Calculated properties

At the MACE-MPA-0 (machine-learned potential) level, gamma′-GaNi₃ (remark: without LO-TO splitting) shows a top zone-centre optical mode of 252 cm⁻¹.
At the PET-OMat-S (machine-learned potential) level, YLuAl2O6 [I-42m] (at 15 GPa) (remark: without LO-TO splitting) shows a top zone-centre optical mode of 853 cm⁻¹.
When unstrained AlP (zincblende, F-43m) is measured, the zone-centre TO phonon is 54.5 meV. At the PET-OMat-S (machine-learned potential) level, zinc-blende AlP [F-43m] (-4.5% uniaxial strain along [110], other dimensions held) (remark: without LO-TO splitting) shows a top zone-centre optical mode of 453 cm⁻¹.
At the r2SCAN meta-GGA level, rammelsbergite (As₂Ni) [Pnnm, #58] (uniaxial strain ∥ [010]: +3.6%) (remark: without LO-TO splitting) shows a top zone-centre optical mode of 267 cm⁻¹.
When CdTe (F-43m) is measured, the highest zone-centre phonon is 141 cm⁻¹ (Raman scattering). At the DFT (PBEsol) level, wurtzite CdTe [P6₃mc, #186] (remark: without LO-TO splitting) shows a top zone-centre optical mode of 145 cm⁻¹.
At the DFT-LDA level, CuAu-ordered Al₀.₅Ga₀.₅As [P-4m2, #115] (remark: without LO-TO splitting) shows a top zone-centre optical mode of 376 cm⁻¹.
According to DFT (PBEsol), As₂TiW [Imm2, #44] (biaxially strained by +0.5% in the (010) plane) (remark: without LO-TO splitting) has a top zone-centre optical mode of 337 cm⁻¹.
According to PET-OMAD-S (machine-learned potential), AlBNP [R3m, #160] (remark: without LO-TO splitting) has a top zone-centre optical mode of 835 cm⁻¹.
According to PET-MAD-S 1.6 (machine-learned potential), LaO₃Y [P3m1, #156] (remark: without LO-TO splitting) has a top zone-centre optical mode of 483 cm⁻¹.
At the DFT (PBEsol) level, I₆PbRb₂Sn [P4/mmm, #123] (remark: without LO-TO splitting) shows a top zone-centre optical mode of 122 cm⁻¹.
At the SevenNet-l3i5 (machine-learned potential) level, Ag₄SSb₄Se₇ [R3m, #160] (remark: without LO-TO splitting) shows a top zone-centre optical mode of 181 cm⁻¹.
At the r2SCAN meta-GGA level, CuPt-ordered InP₀.₅As₀.₅ [R3m, #160] (uniaxial strain ∥ [0001]: +1%) (remark: without LO-TO splitting) shows a top zone-centre optical mode of 300 cm⁻¹.
According to DFT-LDA, Ag₂Y [Fd-3m, #227] (remark: without LO-TO splitting) has a top zone-centre optical mode of 231 cm⁻¹.
At the MACE-MPA-0 (machine-learned potential) level, ordered AlP₀.₅As₀.₅ [R3m, #160] (remark: without LO-TO splitting) shows a top zone-centre optical mode of 396 cm⁻¹.
At the SevenNet-0+D3(BJ) (machine-learned potential) level, MgO₇Zn₆ [R3m, #160] (remark: without LO-TO splitting) shows a top zone-centre optical mode of 597 cm⁻¹.
According to DFT (PBEsol), Cl₄CsLa [R-3m, #166] (at a pressure of 4.5 GPa) (remark: without LO-TO splitting) has a top zone-centre optical mode of 271 cm⁻¹.